trigonal Ga3As2Sb in P3m1, S_Sb center (site 2 of 2), 1 in every 6 substituted / PBE / substitution energy: -0.6 eV
monoclinic MgCd4ZnSe5S in Pm / BLYP (remark: doubtful: it includes the strain energy of another functional's geometry) / formation energy: -0.8 eV per atom
tetragonal platinum nickel silicide PtNiSi2 (110) surface in P4mm, t_film = 4.6 Å / revPBE / density of states within about 0.2 eV of the Fermi level: 0.232 states/eV per atom
rhombohedral magnesium zinc selenide MgZnSe2 (11-20) surface in R3m, t_film = 8.1 Å / HSE06@PBE / ionization energy: 6.6 eV
HfZrH4 in Imma, neutral O interstitial, 24-atom cell, from the pure elements / PBE (remark: doubtful: it includes the strain energy of another functional's geometry) / formation energy: -2.9 eV
MgCd2ZnS2O2 in Amm2, neutral Zn interstitial, 32-atom cell / HSE06+D3(BJ) / calculated widest gap near the Fermi level: 1.274 eV / calculated gap between filled and empty levels: 0.526 eV
titanium nitride, Cl_N center, 1 in every 16 substituted / PBE / substitution energy: 3.9 eV
rhombohedral BiSbS3 in R3m / HSE06@PBE / calculated band gap: 0.8 eV
MgCu2 Laves phase, Ni_Cu center, 1 in every 16 substituted / RPBE / density of states within about 0.4 eV of the Fermi level: 0.393 states/eV per atom
orthorhombic Al4GeSiS10 in Pmn2_1, neutral V_S center (site 4 of 8), 32-atom supercell, elemental reference states / MACE-MPA-0 (machine-learned potential) / formation energy: 0.8 eV
cubic lanthanum hexaboride in Pm-3m, neutral B_i center, 28-atom supercell / RPBE / density of states within about 0.4 eV of the Fermi level: 0.138 states/eV per atom
Be2TeSe in Cm / LDA / density: 4.916 g/cm³ / mean distance to the nearest neighbour: 2.258 Å / lattice constant a: 6.535 Å / lattice constant b: 11.31 Å / lattice constant c: 6.528 Å / β of the conventional cell: 109.4 °
NbN in I41md / r²SCAN / volume: 11 Å³ per atom; vs experimental value: NbN (Fm-3m): volume = 10.47 Å³/atom (diffraction)
monoclinic HfSSe in Cm / PBE0@PBE / calculated smallest direct gap: 2.481 eV
InAu2Bi in P-6m2 / PBE (remark: doubtful: it includes the strain energy of another functional's geometry) / formation energy: -0.1 eV per atom
iron(II) sulfide, 2D form / r²SCAN / density of states within about 0.4 eV of the Fermi level: 0.486 states/eV per atom
lithium, thin (110)-oriented layer, with a thickness of about 10 Å / RPBE / work function: 3.5 eV
chromium niobium carbide CrNbC2, thin (11-20)-oriented layer, thickness t ≈ 7 Å (ordered-cell indices) / PBE (remark: doubtful) / calculated band gap: 0.0 eV
orthorhombic hafnium titanium niobium nitride HfTiNbN3 in Imm2 / PBEsol / lattice constant a: 3.086 Å / lattice constant b: 4.360 Å / lattice constant c: 9.324 Å / density: 9.564 g/cm³ / mean distance to the nearest neighbour: 2.157 Å / shortest distance between two atoms: 2.119 Å
triclinic H2CuSO5 in P-1, 2D form, 2L / PBE+D3(BJ) (remark: doubtful) / magnetic moment: 0.1 μB per atom
rhombohedral lithium gadolinium selenide LiGdSe2 (11-20) surface in R-3m, t_film = 6.1 Å / PBEsol / magnetic moment: 1.8 μB per atom
monoclinic indium gallium aluminum nitride In2GaAlN4 (010) surface in Cm, t_film = 5.0 Å / HSE06@PBE / calculated band gap: 1.7 eV
rhombohedral Hf3SSe5 in R3 / r²SCAN+D3(BJ) / formation energy: -1.6 eV per atom
orthorhombic MoSeTe in Pmma, 2D form, 2L / PBE+D3(BJ) / ionization energy: 4.8 eV
cubic barium (111) surface in Fm-3m, t_film = 14.3 Å / r²SCAN (remark: doubtful) / density of states within about 0.2 eV of the Fermi level: 1.909 states/eV per atom
InAlO3 in R3c / MACE-MPA-0 (machine-learned potential) / shear modulus (Hill average): 91.25 GPa / Young's modulus (Hill average): 231.6 GPa / elastic constant C11: 344.3 GPa / elastic constant C12: 148.2 GPa / elastic constant C13: 84.69 GPa / elastic constant C33: 231.5 GPa
GeBiSbTe4, Au_Ge center in a sheet, 1 in every 4 substituted / LAK (remark: doubtful) / work function: 5.1 eV
hexagonal Laves phase CaMg2 (10-10) surface, t_film = 10.8 Å / PBE / work function: 3.1 eV
BSbO4 in I41/amd, (110) surface, 4.4 Å film / r²SCAN+D3(BJ)-ATM / electron affinity: 6.3 eV
tetragonal Na2Mn2AsSb in P4mm, Zr_Na center (9-fold site), 1 in every 8 substituted / PBEsol (remark: doubtful: the moment doesn't fit the electron count, so bands are partly filled on this k-mesh) / calculated gap between filled and empty levels: 0.000 eV
orthorhombic antimony sulfoiodide in Pnma, Se_I center, 1 in every 8 substituted / PBE+D3(BJ) / lattice constant a: 8.403 Å / lattice constant b: 4.034 Å / lattice constant c: 10.02 Å / mean distance from the doped site to its 2 nearest neighbours: 2.776 Å / change in volume per atom: -1.804 %
monoclinic magnesium zinc oxide Mg2ZnO3 in C2/m / HSE06@PBE / calculated smallest direct gap: 4.912 eV